DFT results

We ran GGA-PBE on CuAu-ordered AlGaAs2 [P-4m2] (+1.5% biaxial strain in the (110) plane) and found that its ε$_{⊥}$ (normal to the (110) plane) is -1.364 %.
We ran MACE-MPA-0 (machine-learned potential) on α-W$_{2}$C [P-3m1] (-1.6% biaxial strain in the (0001) plane) and found that its volume per atom is 12.4 Å³ per atom.
We ran GGA-PBEsol on HfSn$_{3}$O$_{8}$ [Cmmm] (on the lattice of HfTi3O8) and found that its average nearest-neighbor distance ⟨d$_{NN}$⟩ is 1.979 angstrom and its average distance from the Sn site to its 6 nearest neighbors is 1.987 angstrom.
We ran optB88-vdW on Ge2Ga2S5 [P-3m1] and found that its heat of formation is -0.67 eV per atom.
We ran mBJ on Na6AsPO8 [P23] and found that its m$_{e}$* is 0.74 m₀.
When zinc-blende GeC is calculated with GGA-PBEsol, the hole effective mass m$_{h}$* harmonically averaged over directions is 0.339 m₀, the Voigt–Reuss–Hill shear modulus is 151.7 GPa, the Young's modulus E in the Hill approximation is 357.3 GPa, the C$_{11}$ is 326.3 GPa and the C$_{12}$ is 113.9 GPa.
When NiCu$_{2}$Hg [P4/mmm] is calculated with GGA-PBE, the heat of formation is 0.13 eV per atom.
We ran CHGNet 0.3.0 (machine-learned potential) on Ge$_{5}$Si$_{3}$ [P3m1] (remark: without LO-TO splitting) and found that its highest-frequency Γ mode without LO–TO splitting is 339 cm-1.
When PbB$_{2}$SiO$_{6}$ [R-3] is calculated with PW91, the m$_{e}$* is 1.38 m₀.
When AlGa$_{3}$O$_{6}$ [Cm] is calculated with TPSS (remark: doubtful), the hole effective mass m$_{h}$* harmonically averaged over directions is 3.158 m₀.
As measured, NiMnSb (C1_b half-Heusler, F-43m) has a density of 7530 kg/m³. We ran GGA-PBE on NiMnSb [I-4m2] (remark: not the ground state) and found that its mass per unit volume is 7.503 g/cm3, its average nearest-neighbor distance ⟨d$_{NN}$⟩ is 2.567 angstrom, its unit cell dimension a is 4.208 angstrom, its cell length c is 5.884 angstrom and its average distance from the Ni site to its 8 nearest neighbors is 2.567 angstrom.
We ran PET-MAD-S 1.6 (machine-learned potential) on KCuNbN$_{2}$ [P-4m2] (+1.6% biaxial strain in the (100) plane) and found that its volume per atom is 17.4 Å³ per atom.
We ran LAK on Cs$_{2}$AuInCl$_{6}$ [Pmn2$_{1}$] (at 8 GPa) and found that its calculated electronic band gap is 1.86 eV.
We ran LDA on Li$_{2}$PbIn [I4/mmm] (remark: doubtful: it includes the strain energy of another functional's geometry) and found that its total energy with respect to the P4/mmm configuration with 67% unlike-atom pairs is 4.303 meV atom⁻¹.
We ran LAK on Li$_{2}$CaTa$_{2}$O$_{7}$ [I4/mmm] and found that its hole effective mass m$_{h}$* harmonically averaged over directions is 1.635 m₀.
Experimentally, MgZn2O3 (alloy, P63mc) has a band gap of 3.99 eV (film, optical transmission). We ran LAK on MgZn2O3 [P3m1] and found that its calculated electronic band gap is 1.81 eV.
We ran PET-OMAD-S (machine-learned potential) on AgAu$_{3}$S$_{2}$ [C2/m] and found that its volume per atom is 21.0 Å³ per atom.
We ran PET-MAD-S 1.6 (machine-learned potential) on Hf$_{2}$Ti$_{6}$CN$_{3}$ [C2/m] (-1.5% uniaxial strain along [100]) and found that its ΔE vs. the undeformed cell is 1.320 meV atom⁻¹ and its σ (uniaxial, tension positive) is -1.846 GPa.
We ran revPBE on Pb2ZrGeO6 [Amm2] (-3.6% biaxial strain in the (100) plane) and found that its volume per atom is 13.8 Å³ per atom.
We ran GGA-PBE on CdAlGaS$_{4}$ [I-4] (-3% biaxial strain in the (110) plane) and found that its hole effective mass m$_{h}$* harmonically averaged over directions is 0.486 m₀.
We ran SevenNet-0+D3(BJ) (machine-learned potential) on MgZnF$_{4}$ [P-42$_{1}$m] (+1% biaxial strain in the (001) plane) and found that its ΔE vs. the undeformed cell is 1.071 meV atom⁻¹ and its average in-plane stress (tensile positive) is 1.465 GPa.
In the lab, NaIO2F2 (Cmcm) shows a = 6.929, b = 7.274, c = 7.35 Å (293 K, diffraction, on the paper's own axes). When NaIO$_{2}$F$_{2}$ [Cmcm] is calculated with GGA-PBEsol, the unit cell dimension a is 7.105 angstrom, the unit-cell edge length b is 7.395 angstrom, the cell length c is 7.183 angstrom, the mass per unit volume is 3.870 g/cm3 and the average nearest-neighbor distance ⟨d$_{NN}$⟩ is 1.976 angstrom.
When MgGaAlO$_{4}$ [Imma] (+1.5% biaxial strain in the (001) plane) is calculated with PET-OMAD-S (machine-learned potential), the volume per atom is 10.1 Å³ per atom.
As measured, Ga4As3P (alloy, F-43m) has a band gap of 1.72 eV (film, photoluminescence). When Ga$_{4}$As$_{3}$P [Cm] is calculated with GW (G₀W₀@PBE), the calculated lowest direct band-gap energy E$_{dir}$ is 1.491 eV.